Crystal  Space group  System  Theory  Remark  Result  experiment
rhombohedral Sr<sub>2</sub>Au<sub>3</sub>Ge  No. 166  -1.5% equibiaxial strain in (0001)  DFT-PBEsol  -  volume 22 Å^3/atom  -
monoclinic MnNi<sub>5</sub>  No. 10  -  DFT (r2SCAN)  -  lattice parameter along the a axis 3.530 angstrom; lattice constant b 3.535 angstrom; c-axis lattice parameter 5.561 angstrom; density ρ 8.793 g/cm^3; mean nearest-neighbour distance 2.465 angstrom; average distance d<sub>avg</sub> from Mn to the 12 nearest atoms 2.506 angstrom  -
Ta2NbMo3  R-3m  -  DFT (r2SCAN)  -  enthalpy of formation 0.0 eV atom⁻¹  -
rhombohedral Mo<sub>2</sub>Ru<sub>4</sub>AgAl  No. 166  -3.6% strain applied along the [0001] axis  DFT (LDA)  -  N(E) within ~0.2 eV of E<sub>F</sub> 0.344 states/eV per atom; total energy per atom referenced to zero strain 20.15 meV per atom; σ (uniaxial, tension positive) -13.09 GPa  -
tetradymite Bi<sub>2</sub>Te<sub>2</sub>S  -  -  HSE06+D3(BJ)  -  volume 30 Å^3/atom  volume = 32.29 Å³/atom (diffraction)
triclinic Au<sub>2</sub>AsPSe<sub>8</sub>  No. 1  -  PBE0-1/3  doubtful: it includes the strain energy of another functional's geometry  energy of mixing ΔE<sub>mix</sub> (reference states: AuPSe<sub>4</sub> and AuAsSe<sub>4</sub>, both in space group P-1) -0.406 meV per atom  -
Cs2Li3At5  C2/m  -  optB88-vdW  -  enthalpy of formation -1.4 eV atom⁻¹  -
trigonal Cd<sub>6</sub>SSe<sub>4</sub>Te  No. 156  -  DFT (r2SCAN)  -  effective mass of electrons 0.10 m₀  -
orthorhombic Ta<sub>3</sub>Rh<sub>5</sub>  No. 65  +1.6% equibiaxial strain in (001)  DFT (LDA)  -  theoretical band gap 0.0 eV  -
orthorhombic ScBa<sub>2</sub>TaO<sub>6</sub>  No. 38  fixed ScPb<sub>2</sub>TaO<sub>6</sub> cell  DFT (r2SCAN)  -  mean nearest-neighbour distance 2.138 angstrom; avg. NN distance at the Ba site (3 neighbors) 2.776 angstrom  -
rhombohedral Cr<sub>3</sub>Co<sub>4</sub>Zn  No. 166  -  DFT (r2SCAN)  without LO-TO splitting  ω<sub>max</sub>(Γ) 283 cm-1  -
monoclinic La2TeSeS  P2/m  -  rVV10  -  volume 34 Å^3/atom  -
tetragonal V<sub>2</sub>Pd<sub>5</sub>Pt  No. 139  -  RPA@PBEsol  doubtful: it includes the strain energy of another functional's geometry  energy of mixing ΔE<sub>mix</sub> (reference states: VPt<sub>3</sub> and VPd<sub>3</sub>, both in space group Pm-3m) -30.91 meV per atom  -
orthorhombic HfRhPdCu  No. 47  -  DFT (LDA)  doubtful: it includes the strain energy of another functional's geometry  enthalpy of formation -0.7 eV atom⁻¹  -
Ge3SbGaTe6  R3m  -  r2SCAN+rVV10  -  lowest zone-center optical phonon frequency (negative if imaginary) 15.37 cm-1  -
trigonal TiW<sub>2</sub>CN<sub>2</sub>  No. 156  -  PET-OMat-S (machine-learned potential)  -  volume 10 Å^3/atom  -
Cd2Mg2SeTe3  P3m1  +4.5% shear strain between [1-100] and [11-20]  DFT-PBEsol  without LO-TO splitting  ω<sub>max</sub>(Γ) 269 cm-1  -
monoclinic In<sub>2</sub>Ga<sub>4</sub>AsP<sub>3</sub>BiSb  No. 5  -  DFT (r2SCAN)  -  average distance d<sub>avg</sub> from Sb to the 4 nearest atoms 2.693 angstrom; average distance d<sub>avg</sub> from Bi to the 4 nearest atoms 2.737 angstrom  -
orthorhombic Nb<sub>5</sub>Al  No. 65  -  DFT-PBEsol  -  Debye temperature Θ<sub>D</sub> from the average sound velocity 334.6 K  -
SrPtSb-type BaPtAs  -  -  DFT-PBEsol  without LO-TO splitting  ω<sub>max</sub>(Γ) 200 cm-1  -
trigonal ordered Sr<sub>0.5</sub>Ca<sub>0.5</sub>AuP  No. 164  -  DFT-PBEsol  -  lowest zone-center optical phonon frequency (negative if imaginary) 59.98 cm-1  -
Ir2AgAuSn8  I4/mmm  +6.75% shear strain between [001] and [100]  rMS-RPBEl  -  N(E) within ~0.4 eV of E<sub>F</sub> 0.416 states/eV per atom  -
hexagonal RhAl<sub>3</sub>  No. 194  -  TPSS  -  enthalpy of formation -0.6 eV atom⁻¹  -
ScYAlN3  P-3m1  -  DFT (r2SCAN)  without LO-TO splitting  ω<sub>max</sub>(Γ) 700 cm-1  -